Calculated properties

| Formula | Space group | Case | Method | Remark | Result | observed |
|---|---|---|---|---|---|---|
| Hf₂MoN₄Nb | P-6m2 | neutral antisite molybdenum on the hafnium sublattice, 32-atom simulation cell | DFT (LDA) | - | electronic density of states near the Fermi level (within about 0.4 eV) 0.397 states/eV per atom | - |
| GeSi2N4 | P21/m | C substituting for N (site 2 of 4), 6.25% C | DFT-r2SCAN | - | total spin magnetic moment of the cell 1 μ_B; largest local spin magnetic moment μ_spin 0.388 μ_B | - |
| CuRuTi₂(110) surface | P4/mmm | slab thickness = 6.5 Å | DFT-r2SCAN | - | surface energy per unit area 2.10 J/m2 | - |
| N₂NbTa | Cm | neutral vacant tantalum site (site 1 of 2), 24-atom simulation cell | LAK | - | electronic density of states near the Fermi level (within about 0.4 eV) 0.181 states/eV per atom | - |
| fcc cobalt | - | - | DFT-PBEsol | - | electronic density of states near the Fermi level (within about 0.4 eV) 1.064 states/eV per atom; degree of spin polarisation around EF -69.08 %; largest local spin magnetic moment μ_spin 1.731 μ_B | Co (cubic close-packed (fcc), nanocrystalline, Fm-3m): ordered moment = 1.8 μB (film, 21.6 nm, for Co, 300 K, SQUID magnetometry) |
| Al₂CoCu | P4/mmm | - | DFT-r2SCAN | - | electronic density of states near the Fermi level (within about 0.4 eV) 0.416 states/eV per atom | - |
| Al₃As₂P(11-20) surface | P3m1 | slab thickness = 6.0 Å | DFT-r2SCAN | - | ionization potential 5.64 eV | - |
| Sc2InGaO6 | R3 | neutral Sc interstitial, 40-atom cell, from the pure elements | DFT-PBE | doubtful: it includes the strain energy of another functional's geometry | energy of formation 1.93 eV | - |
| Pb₂STe(11-20) surface | R-3m | slab thickness = 10.9 Å | PET-OMAD-S (machine-learned potential) | - | surface energy per unit area 0.47 J/m2 | - |
| Sn3Si3N8 | P-6 | In substituting for Si, 1 in 6 | SevenNet-l3i5 (machine-learned potential) | - | energy of substitution 3.79 eV | - |
| Ge₂NiPt(010) surface | P2₁/m | slab thickness = 7.2 Å | DFT-PBEsol | - | work function Φ 4.77 eV | - |
| WMoS2Te2 | - | sheet, under +2.4% of biaxial strain in its plane | DFT-PBEsol | - | lattice constant a 3.405 Å; unit-cell parameter b 5.827 Å; thickness d from the bottommost to the topmost atom 3.615 Å | - |
| GeHfSi₃Ti(100) surface | C2 | slab thickness = 4.3 Å | DFT-PBE | - | electronic density of states near the Fermi level (within about 0.2 eV) 0.585 states/eV per atom | - |
| As₈Cd₃Zn | C222 | - | DFT-PBEsol | doubtful: the gap is so narrow that the bands may be inverted | electron effective mass m* 0.20 m₀ | - |
| PdSeO3 | - | neutral O vacancy (3-fold site) in a sheet, 20-atom cell | DFT-PBE | - | thickness d from the bottommost to the topmost atom 3.837 Å; average displacement of first-nearest-neighbor atoms away from the defect site -0.305 Å; maximum atomic displacement in the host lattice 0.398 Å | - |
| Ge₂PdRu | P2₁ | - | SevenNet-0 (machine-learned potential) | - | Hill shear modulus 17.51 GPa; isotropic Young's modulus in the Voigt–Reuss–Hill (VRH) scheme 49.49 GPa; isotropic Poisson ratio (VRH) 0.413; speed of sound (longitudinal, polycrystalline) 3.503 km/s; transverse wave speed cT in a polycrystalline solid 1.350 km/s; elastic-constant Debye temperature TD 183.8 K | - |
| double perovskite Ba2MgWO6 | Fm-3m | neutral H interstitial, 30-atom cell | DFT-PBE | doubtful | total spin magnetic moment of the cell 0.254 μ_B; largest local spin magnetic moment μ_spin 0.067 μ_B | - |
| B₄ThW | Cmmm | manganese incorporated on the tungsten sublattice, sublattice concentration 1/4 | MACE-MPA-0 (machine-learned potential) | - | energy of substitution -0.33 eV | - |
| GePt₂Si(010) surface | P2₁/m | slab thickness = 3.7 Å | DFT-PBE | - | work function Φ 4.86 eV | - |
| Lu₂O₃ (lutetium(III) oxide) | P-3m1 | (0001)-oriented surface, slab thickness = 16.9 Å | PBE+D3 | doubtful: it includes the strain energy of another functional's geometry | surface energy per unit area 0.89 J/m2 | - |
| GaGeSbTe₄ | R3m | - | rev-vdW-DF2 | - | mean atomic volume 29.0 Å^3/atom | - |
| Li2CaGeSO3 | Cm | Sb substituting for Ge, 1 in 4 | DFT-r2SCAN | - | total spin magnetic moment of the cell 1 μ_B; largest local spin magnetic moment μ_spin 0.205 μ_B | - |
| SSb₂SeTe | - | neutral antisite selenium on the antimony sublattice (next to 3 S and 3 Se) in a sheet, 35-atom cell, chemical potentials of the pure elements | DFT-PBE | doubtful: it includes the strain energy of another functional's geometry | energy of formation 1.33 eV | - |
| wurtzite tin carbide | - | neutral antisite tin on the carbon sublattice, 36-atom cell, C-rich growth conditions | MACE-MPA-0 (machine-learned potential) | - | energy of formation 0.05 eV | - |